Calculated properties

Sc2Si3 (Imm2) | MACE-MPA-0 (machine-learned potential) | atomic volume: 17.7 Å^3/atom
CoSi (P21/c) | vdW-DF-cx | atomic volume: 10.7 Å^3/atom
Cd4Zn2Se5Te (P3m1), P = 0.5 GPa | DFT-HSE06 | atomic volume: 27.7 Å^3/atom
bromellite (BeO) | PET-MAD-S 1.6+D3(BJ) (machine-learned potential) | atomic volume: 6.8 Å^3/atom [measured: volume 6.90 Å³/atom (diffraction)]
Ni2AgIn3 (Cmmm) | r²SCAN+rVV10 | atomic volume: 18.5 Å^3/atom
ordered Mg0.75Hg0.25O (Cmmm) | DFT-PBEsol | atomic volume: 10.8 Å^3/atom
Zr2TaC2 (C2/c) | DFT-PBEsol | atomic volume: 14.4 Å^3/atom
WSiC2 (P63mc) | DFT-r2SCAN | atomic volume: 11.6 Å^3/atom
ScRhPtPd (Pmmm) | MACE-MPA-0 (machine-learned potential) | atomic volume: 15.9 Å^3/atom
L12 MnPt3 (Pm-3m), (110) biaxial strain, ε = +0.8% | PET-OMat-S (machine-learned potential) | atomic volume: 15.2 Å^3/atom [measured: unstrained MnPt3 (Pm-3m): volume 14.83 Å³/atom (diffraction)]
Ba2MgZnAl (Cm) | r²SCAN+SOC | atomic volume: 32.4 Å^3/atom
BaCaMg (I4mm), (110) biaxial strain, ε = +2% | DFT-r2SCAN | atomic volume: 43.6 Å^3/atom
IrAg7 (Fm-3m), (001) biaxial strain, ε = +3% | DFT (LDA) | atomic volume: 15.8 Å^3/atom
Y3InZn2 (P4/mmm) | vdW-DF2 | atomic volume: 25.6 Å^3/atom
gamma-Si3N4 (Fd-3m) | OFR2 | atomic volume: 8.4 Å^3/atom [measured: Si3N4 (P63/m): volume 10.39 Å³/atom (150 K, diffraction)]
Zr2InN (R3m) | MACE-MPA-0 (machine-learned potential) | atomic volume: 17.5 Å^3/atom
LaScS2 (P4/mmm) | SevenNet-0 (machine-learned potential) | atomic volume: 22.0 Å^3/atom
RbTlCuAuI4 (C2), +0.5% uniaxial strain along [100] | DFT-r2SCAN | atomic volume: 40.0 Å^3/atom
Ga4BSb5 (I-4m2) | BLYP+D3(BJ) | atomic volume: 26.9 Å^3/atom
AgAlS2 (P3m1), +3% biaxial strain in the (0001) plane | DFT-PBEsol | atomic volume: 18.6 Å^3/atom [measured: unstrained AgAlS2 (P3m1): volume 18.14 Å³/atom (diffraction)]
Sr2Cr3As2O2 (I-4m2) | DFT-PBEsol | atomic volume: 16.0 Å^3/atom
C3Si2 (I41/amd) | DFT-HSE06 | atomic volume: 9.2 Å^3/atom
CB4Cl6O (R3m) | PET-OMat-S+D3(BJ) (machine-learned potential) | atomic volume: 21.9 Å^3/atom [measured: volume 22.69 Å³/atom (292 K, diffraction)]
PbS2 (Pnnm) | DFT-PBEsol | atomic volume: 27.3 Å^3/atom